Compound  Symmetry  Case  lab value  Functional  Result
Al₄CuRu (1 0 0) surface  I422, tetragonal  6.0 Å thick film  -  DFT (PBE)  DOS near EF (about ±0.2 eV) 0.671 states/eV per atom
Bi₂YO₄Cl  P4/mmm, tetragonal  -  band gap = 2.5 eV (powder, diffuse reflectance)  AM05  computed widest DOS gap near the Fermi level EF 1.349 eV; computed highest occupied to lowest unoccupied eigenvalue gap 1.349 eV